DFT results

InAlO3 (P63/mmc) was studied in SevenNet-0 (machine-learned potential), where its ΔH_f equals -2.31 eV per atom.

Within PBE+D3(BJ), CdZn5S4TeSe (Cm) (remark: doubtful: it includes the strain energy of another functional's geometry) is found to have a ΔH_f of -0.69 eV per atom.

Within SevenNet-0 (machine-learned potential), MnVInB2 (C2/m) (remark: doubtful: it relaxed to a cell whose proportions differ from the given one's by over 8%) is found to have a ΔH_f of -0.40 eV per atom.

Within PET-OMat-S (machine-learned potential), Cu2GaAl2 (P3m1) is found to have a ΔH_f of -0.13 eV per atom.

NaSn2As2 (R-3m) was studied in GGA-PBEsol (remark: doubtful: it includes the strain energy of another functional's geometry), where its ΔH_f equals -0.25 eV per atom.

Cu3Pt (Pm-3m) was studied in LDA (remark: doubtful: it includes the strain energy of another functional's geometry), where its ΔH_f equals -0.05 eV per atom. As measured, it has a formation enthalpy of -43.19 kJ/mol (powder, direct synthesis calorimetry).

Within MACE-MPA-0 (machine-learned potential), Li4HfZrO6 (C2) is found to have a ΔH_f of -2.89 eV per atom.

Within GGA-PBE, rhombohedral MoS2 (remark: doubtful: it includes the strain energy of another functional's geometry) is found to have a ΔH_f of -0.87 eV per atom. Experimentally, MoS2 (P63/mmc) has a formation enthalpy of -275.7 kJ/mol (298 K).

A two-dimensional crystal of CuSnO2 (P4mm) (1-layer-thick film) was studied in PBEsol+D3 (remark: doubtful: it includes the strain energy of another functional's geometry), where its ΔH_f equals -0.72 eV per atom.

A sheet of BiSbTe3 (R3m) (1 layer) was studied in LDA (remark: doubtful: it includes the strain energy of another functional's geometry), where its ΔH_f equals -0.09 eV per atom.

Within RPBE, GeSb2Se2Te2 (Cm) (remark: doubtful: it includes the strain energy of another functional's geometry) is found to have a ΔH_f of -0.11 eV per atom.

Al3GaH12 (R-3m) was studied in AM05, where its ΔH_f equals 0.06 eV per atom.